Ni4GaSi7 (nickel gallium silicide) [P-43m] was studied in r2SCAN, where its shear modulus G equals 72 GPa and its modulus of elasticity equals 188 GPa. Within r²SCAN+rVV10, against HSE06's band edges, a Li-for-Be substitution (LiBe) in NaBeAlTe3 (sodium beryllium aluminum telluride) [Cc] is found to have a dopant acceptor ionization energy EA − EV of 0.50 eV and a depth of the defect's deepest level from the nearer band edge of 0.50 eV. The (001) surface of CsPd2Sb2 [I4/mmm] was studied in r²SCAN+rVV10, where its γ_surf equals 0.39 J/m². MgPH [Pnma] was studied in HSE06, where its theoretical smallest direct gap equals 3.14 eV and its mass per unit volume equals 1.65 g/cc. NaBiW2O8 [I-4] was studied in HSE06, where its theoretical energy gap equals 4.22 eV. Experimentally, NaBiW2O8 (alloy, I41/a) has a band gap of 3.6 eV (10 K, optical transmission). Within r2SCAN, the Nb-Co-Pt-Al compound Nb20Co3Pt6Al [P2/m] is found to have a V/N of 16.6 A^3/atom. Within r2SCAN, Na3Sr2CaIn3O9 [C2] is found to have a V/N of 13.5 A^3/atom. Within r²SCAN+rVV10, the Pt-Cu compound Pt2Cu [P-3m1] is found to have a shear modulus G of 80 GPa and a modulus of elasticity of 217 GPa. Ag2CdGeTeSe3 [Cm] was studied in r²SCAN+rVV10, where its shear modulus G equals 13 GPa and its modulus of elasticity equals 36 GPa. the Ce-Mn-Co compound CeMn26Co27 [Pm-3m] was studied in r2SCAN, where its shear modulus G equals 114 GPa and its modulus of elasticity equals 287 GPa. Within r2SCAN, the (0001) surface of Ni4Al7Se2 (nickel aluminum selenide) [R-3m] (spin polarisation off) is found to have a γ_surf of 0.04 J/m². An interstitial H atom (H_i) in Sr-Ag-Bi compound Sr5Ag2Bi5 [C2/m] was studied in r²SCAN+rVV10, where its binding energy of a single interstitial H atom equals 0.10 eV, its effective volume of one added hydrogen atom equals 4.4 Å3 and its H-induced change in net cell magnetic moment (one atom added) equals 0.00 μB.